{"formula": "Ba2SnTe3", "sg": "C2/c, no. 15", "case": "(001) biaxial strain, ε = +0.75%", "xc": "r²SCAN", "cell volume per atom [A^3/atom]": 41.5}
{"formula": "V2MoO8", "sg": "C2/m, no. 12", "case": "at 6 GPa", "experiment": "V2MoO8 (Cmm2) at ambient pressure: volume 13.18 Å³/atom (diffraction)", "xc": "r²SCAN", "cell volume per atom [A^3/atom]": 12.1}